{"formula": "tetragonal SnPb4S2Te3", "sg": "#107", "case": "+0.8% (001) biaxial strain", "xc": "r²SCAN", "strain-induced change in total energy [meV atom⁻¹]": 1.457, "mean in-plane stress (negative in compression) [GPa]": 0.926}
{"formula": "orthorhombic PdGeS", "sg": "#29", "xc": "PBEsol", "calculated VBM–CBM gap [eV]": 0.2}
{"formula": "hexagonal NbNi3", "sg": "#194", "xc": "r²SCAN", "atomic volume [Å³/atom]": 12, "measured": "NbNi3 (Pmmn): volume = 12.44 Å³/atom (diffraction)"}
{"formula": "tetragonal Co4PtPd4", "sg": "#139", "xc": "PBEsol+DMFT", "calculated VBM–CBM gap [eV]": 0.0}
{"formula": "tetragonal Na2HI", "sg": "#123", "xc": "PBEsol+D3", "elastic stiffness c13 [GPa]": 6.82, "elastic stiffness c33 [GPa]": 46.16, "elastic stiffness c44 [GPa]": 7.80, "optical transition energy (median) [eV]": 6.244, "νH": 0.254, "longitudinal wave velocity of the polycrystalline aggregate [km/s]": 3.635}
{"formula": "Al3Sb2As", "sg": "Cmcm", "case": "+2.4% uniaxial strain along [001], other dimensions held", "xc": "PBEsol", "calculated VBM–CBM gap [eV]": 0.0}
{"formula": "hexagonal SrH2", "sg": "#194", "xc": "vdW-DF3-opt2", "atomic volume [Å³/atom]": 13, "measured": "SrH2 (Pnma): volume = 14.93 Å³/atom (293 K, diffraction)"}
{"formula": "trigonal LaTaN2O", "sg": "#154", "xc": "PBEsol", "imaginary refractive index (193 nm)": 1.470}
{"formula": "AgP2VS6", "sg": "P2/c", "xc": "rev-vdW-DF2", "atomic volume [Å³/atom]": 20, "measured": "volume = 20.47 Å³/atom (diffraction)"}
{"formula": "La3Au3Al4Ga2", "sg": "Cm", "xc": "v2-sregTM", "density of states N(E) averaged over approximately EF ± 0.4 eV [states/eV per atom]": 0.514}
{"formula": "trigonal Pt5S8Se2", "sg": "#164", "case": "under 1 GPa", "xc": "SevenNet-0+D3(BJ) (machine-learned potential)", "atomic volume [Å³/atom]": 18}
{"formula": "monoclinic VW2S6", "sg": "#8", "xc": "vdW-DF2", "remark": "doubtful: it includes the strain energy of another functional's geometry", "ΔHf [eV atom⁻¹]": -0.8}